First-principles data

formula & symmetry & method & computed minimum direct band gap [eV] & experiment \\
\hline
Mg$_{2}$Cd$_{3}$Te$_{5}$ & R3m, No. 160 & r²SCAN+rVV10 & 1.609 & Cd0.6Mg0.4Te (alloy, F-43m): band gap 2.35 eV (film, 5 K) \\